{"formula": "rhombohedral AgLiSb2F12", "sg": "R-3m, #166", "xc": "PBE", "cell volume per atom [Å3/atom]": 17.8}
{"formula": "orthorhombic ScInGaN3", "sg": "Imm2, #44", "xc": "PBE", "cell volume per atom [Å3/atom]": 11.5}
{"formula": "3C-aluminum nitride", "xc": "SevenNet-l3i5 (machine-learned potential)", "cell volume per atom [Å3/atom]": 10.7, "measured": "AlN (P63mc): volume = 10.43 Å³/atom (diffraction)"}
{"formula": "half-Heusler MgCuSb", "xc": "PBE+D3", "cell volume per atom [Å3/atom]": 19.4, "measured": "volume = 19.55 Å³/atom (diffraction)"}
{"formula": "Ti2GeSi3", "sg": "C2", "xc": "r²SCAN", "cell volume per atom [Å3/atom]": 14.4}
{"formula": "monoclinic InGa7P5As3", "sg": "Cm, #8", "xc": "MACE-MPA-0 (machine-learned potential)", "cell volume per atom [Å3/atom]": 22.6}
{"formula": "rhombohedral PbMg4SeTe4", "sg": "R3m, #160", "xc": "r²SCAN", "cell volume per atom [Å3/atom]": 34.3}
{"formula": "monoclinic FeCd13", "sg": "C2/m, #12", "case": "uniaxial strain ε = +3% along [010]", "xc": "PET-OMat-S (machine-learned potential)", "cell volume per atom [Å3/atom]": 22.0}
{"formula": "cubic dicobalt phosphide (Co2P)", "sg": "Fm-3m, #225", "xc": "LDA", "cell volume per atom [Å3/atom]": 10.9, "measured": "Co2P (Pnma): volume = 10.92 Å³/atom (diffraction)"}
{"formula": "rock-salt hafnium monocarbide", "case": "uniaxial strain ε = +1% along [001]", "xc": "SevenNet-l3i5 (machine-learned potential)", "cell volume per atom [Å3/atom]": 12.7}
{"formula": "SnGeSi2O8", "sg": "P3", "xc": "rigid-ion Morse (force field)", "cell volume per atom [Å3/atom]": 19.9}
{"formula": "rhombohedral EuPbTe2", "sg": "R-3m, #166", "case": "uniaxial strain ε = +0.8% along [0001]", "xc": "PBE", "cell volume per atom [Å3/atom]": 35.7}
{"formula": "rhombohedral gallium(III) phosphide (GaP)", "sg": "R-3m, #166", "xc": "r²SCAN", "cell volume per atom [Å3/atom]": 20.3, "measured": "GaP (F-43m): volume = 20.24 Å³/atom (diffraction)"}
{"formula": "L10 MnNi", "case": "at p = 12 GPa", "xc": "PBE", "remark": "doubtful: the run may have ended in a false, metastable or unconverged electronic or spin state", "cell volume per atom [Å3/atom]": 10.9, "measured": "MnNi (P4/mmm) at ambient pressure: volume = 11.89 Å³/atom (diffraction)"}
{"formula": "paratellurite (tellurium dioxide)", "case": "under biaxial strain of +3% in the (100) plane", "xc": "PET-OMAD-S (machine-learned potential)", "cell volume per atom [Å3/atom]": 14.8, "measured": "unstrained TeO2 (P41212): volume = 14.66 Å³/atom (diffraction)"}
{"formula": "rhombohedral SrAg3AuSb2", "sg": "R3m, #160", "xc": "LDA", "cell volume per atom [Å3/atom]": 21.5}
{"formula": "hexagonal manganese antimonide", "xc": "PBE", "remark": "not the ground state", "cell volume per atom [Å3/atom]": 20.1, "measured": "volume = 21.42 Å³/atom (diffraction)"}
{"formula": "monoclinic Na6ZnGa2", "sg": "C2/m, #12", "xc": "PBEsol", "cell volume per atom [Å3/atom]": 25.9}
{"formula": "rhombohedral Ag2BiPO6", "sg": "R3, #146", "case": "uniaxial strain ε = +1.2% along [0001]", "xc": "SevenNet-l3i5 (machine-learned potential)", "cell volume per atom [Å3/atom]": 13.4}
{"formula": "3R-gallium(II) selenide", "xc": "PBE+D3(BJ)", "cell volume per atom [Å3/atom]": 24.4, "measured": "GaSe (P63/mmc): volume = 24.24 Å³/atom (diffraction)"}
{"formula": "orthorhombic ordered Mg0.25Cd0.75S", "sg": "Amm2, #38", "xc": "PBE", "cell volume per atom [Å3/atom]": 25.3}
{"formula": "Y2OTe2", "sg": "P-6m2", "case": "+1% uniaxial strain along [0001]", "xc": "SevenNet-0+D3(BJ) (machine-learned potential)", "cell volume per atom [Å3/atom]": 27.2}
{"formula": "tetragonal technetium dioxide (TcO2)", "sg": "P4_2/mnm, #136", "xc": "PBEsol", "cell volume per atom [Å3/atom]": 10.4}
{"formula": "NaLiS2", "sg": "P3m1", "xc": "PBEsol", "cell volume per atom [Å3/atom]": 19.0}
{"formula": "tetragonal hafnia", "case": "under biaxial strain of -1.2% in the (100) plane", "xc": "PET-MAD-S 1.6 (machine-learned potential)", "cell volume per atom [Å3/atom]": 10.9, "measured": "unstrained HfO2 (P21/c): volume = 11.53 Å³/atom (diffraction)"}
{"formula": "IrSi2", "sg": "Fm-3m", "case": "-2.4% uniaxial strain along [001]", "xc": "PET-OMAD-S (machine-learned potential)", "cell volume per atom [Å3/atom]": 15.2}
{"formula": "cubic Ag3CdNiSe4", "sg": "P-43m, #215", "xc": "PBE", "cell volume per atom [Å3/atom]": 25.4}
{"formula": "monoclinic Bi4Sb2STe8", "sg": "C2/m, #12", "xc": "rVV10", "cell volume per atom [Å3/atom]": 34.4}
{"formula": "tetragonal Cu2InGaSe4", "sg": "I-4, #82", "case": "under biaxial strain of -1.5% in the (001) plane", "xc": "PBE", "cell volume per atom [Å3/atom]": 23.8}
{"formula": "body-centered cubic tungsten", "xc": "PBEsol", "cell volume per atom [Å3/atom]": 15.7, "measured": "volume = 15.85 Å³/atom (diffraction)"}
{"formula": "rhombohedral Nb2Si3C5", "sg": "R3m, #160", "xc": "LDA", "cell volume per atom [Å3/atom]": 11.6}
{"formula": "orthorhombic Ni2InSb", "sg": "Pmn2_1, #31", "case": "uniaxial strain ε = -3% along [001]", "xc": "PBEsol", "cell volume per atom [Å3/atom]": 15.9}